Computed values

When tetragonal CaTi₂SnO₆ in No. 123 is calculated with MACE-MPA-0+D3(BJ) (machine-learned potential), the formation energy is -2.9 eV atom⁻¹. We ran PBE on ScGa2AlO6 in Cm and found that its formation energy is -2.4 eV atom⁻¹. We ran CHGNet 0.3.0 (machine-learned potential) on orthorhombic Ag₃LiS₂ in No. 72 (under uniaxial strain of +1.5% in the [100] direction) (remark: doubtful: it relaxed to a cell whose proportions differ from the given one's by over 8%) and found that its volume is 22 Å³/atom. When BaSrZr2O6 in Amm2 (started as Cm) is calculated with HSE06@PBE, the calculated band gap E_g is 5.1 eV. We ran GFN1-xTB (tight binding) on rock salt gallium mononitride in No. 225 and found that its volume is 11 Å³/atom. Measurements on GaN (P63mc) find a volume of 11.52 Å³/atom (diffraction). When orthorhombic TaMn₃Zn₄ in No. 65 (under biaxial strain of -0.75% in the (100) plane) is calculated with PBEsol, the distance from tantalum to the furthest atom in its first coordination sphere is 2.777 Å and the lattice strain Δd/d_0 of the (100) planes is 1.238 %. We ran PBEsol on tetragonal Ba₃Sn₂ in No. 96 (under uniaxial strain of -0.5% in the [001] direction) and found that its E(ε) − E(0) is 0.183 meV/atom and its σ (uniaxial, tension positive) is -0.253 GPa. When β-dimagnesium silicide (in the Mg₂Ge lattice) is calculated with PBEsol, the lowest optical-branch frequency at the BZ center (negative for an imaginary mode) is 250.4 1/cm. When trigonal Ge₁₅Si in No. 156 (under biaxial strain of +2.4% in the (0001) plane) is calculated with SCAN, the mean in-plane stress σ_∥ (positive = tensile) is 3.823 GPa. When tetragonal Ba₂ZrSnO₆ in No. 123 is calculated with CHGNet 0.3.0 (machine-learned potential), the volume is 15 Å³/atom. We ran PET-MAD-S 1.6 (machine-learned potential) on tetragonal Al₃As₂Sb in No. 119 (in the Ga₃As₂Sb lattice) and found that its K_0 is 64 GPa. When ZrMoPt4Si6 in Pm is calculated with PBEsol, the minimum first-shell distance around Si is 2.402 Å and the distance from silicon to the furthest atom in its first coordination sphere is 2.898 Å. We ran PBEsol on zinc blende ZnSe (-2.25% equibiaxial strain in (110), other strain components zero) and found that its lowest optical-branch frequency at the BZ center (negative for an imaginary mode) is 224.9 1/cm, its average high-frequency dielectric constant is 7.321 and its static refractive index n(0) averaged over directions is 2.706. As measured, unstrained ZnSe (F-43m) has a refractive index of 2.44 (at 2000 nm, 298 K). As measured, unstrained ZnSe (cubic, F-43m) has an electronic permittivity of 5.9. When NaLaPd10 in P6/mmm is calculated with LDA, the calculated band gap E_g is 0.0 eV. When rhombohedral copper antimony disulphide (CuSbS₂) in No. 160 is calculated with PBEsol, the D(E) averaged from about 0.2 eV below to about 0.2 eV above E_F is 0.553 states/eV per atom and the Fermi velocity averaged over the Fermi surface is 4.783 10⁵ m/s. When a nanosheet of germanium(II) selenide (GeSe) (in-plane uniaxial ε = +0.8%, ⊥ shortest lattice translation) is calculated with LAK (remark: doubtful), the directionally averaged hole effective mass (harmonic mean) is 1.693 m_e.